Calculated properties

Crystal, Symmetry, Case, Method, Remark, Result, measured
alpha-sodium metaaluminate, "R-3m, no. 166", -, r2SCAN, doubtful, orientationally averaged effective hole mass (harmonic average) 2.274 m0, -
CdAs2O6 (cadmium metaarsenate), "P-31m, no. 162", ε_biax = +1% in the (0001) plane, r2SCAN, -, theoretical minimum direct band gap 2.905 eV, -
Ag5FBr4, I4/mmm, -, GFN1-xTB (tight binding), -, V/N 25 Å^3/atom, -
ScYAl2O6, I-42m, -, SevenNet-0+D3(BJ) (machine-learned potential), -, lowest q = 0 optical phonon frequency ν_opt (minus sign if imaginary) -218.5 cm⁻¹, -
Ga2AlN3, P3m1, P3m1 order with 33% unlike pairs, optB88-vdW, -, theoretical minimum direct band gap 2.552 eV, "Ga2AlN3 (alloy, P63mc): band gap 4.09 eV (film, photoluminescence peak)"
Ni4MgGe, P-6m2, at 10 GPa, PBEsol, -, V/N 11 Å^3/atom, -
Sb3N5, Cmcm, -, PBEsol, -, V/N 14 Å^3/atom, -
wurtzite indium(III) phosphide, "P6_3mc, no. 186", -, LDA, -, elastic stiffness coefficient c33 138.1 GPa; elastic stiffness coefficient c44 27.56 GPa; Poisson's ratio (Voigt–Reuss–Hill average) 0.296; estimated Vickers hardness (empirical correlation) 5.046 GPa; isotropic aggregate VP 4.863 km/s; transverse elastic wave velocity in the polycrystal 2.616 km/s, "InP (F-43m): longitudinal speed of sound 4.99 km/s; InP (sphalerite, F-43m): Vickers hardness 4.35 GPa (50 g load); InP (zincblende, F-43m): Poisson's ratio 0.37 (single crystal, 300 K, stress and strain within (111) plane, derived from measured elastic constants, ultrasound velocity), transverse speed of sound 3.1 km/s (300 K)"
MnO (manganese monoxide), "Pmc2_1, no. 26", -, PBEsol, -, V/N 12 Å^3/atom, MnO (Fm-3m): volume 10.97 Å³/atom (diffraction)
Nb5Co11, P4mm, -, MACE-MPA-0 (machine-learned potential), -, elastic stiffness coefficient c44 107.2 GPa; Poisson's ratio (Voigt–Reuss–Hill average) 0.338; isotropic aggregate VP 5.863 km/s; transverse elastic wave velocity in the polycrystal 2.902 km/s; θD^el 414.6 K, -
K2MnF4, I4/mmm, +1% biaxial strain in the (001) plane, r2SCAN, -, net spin moment 0.0 μB per atom, -
LiInW2O8 (lithium indium tungstate), "C2/c, no. 15", +3% [100]/[010] shear strain, revPBE, -, theoretical minimum direct band gap 3.241 eV, -
ZrNbO4, "P2_1/m, no. 11", -, PBEsol, -, crystal density 6.406 g/cc; avg. NN distance rNN 2.045 Å; a 6.139 Å; b lattice parameter 3.544 Å; c-axis lattice parameter 6.299 Å; conventional unit cell angle β 110.2 degrees, -
Pt2Ni2SiGe3, Pm, -1% biaxial strain in the (001) plane, PBEsol, -, V/N 14 Å^3/atom, -
PtZnO2, "P4/nmm, no. 129", ε_biax = -0.75% in the (001) plane, rev-vdW-DF2, doubtful, conduction-band effective mass 0.21 m0, -
diamond cubic tin, -, +1.6% uniaxial strain parallel to [001], GFN1-xTB (tight binding), -, strain energy Es 0.941 meV/atom; uniaxial stress σ (positive in tension) 0.556 GPa, -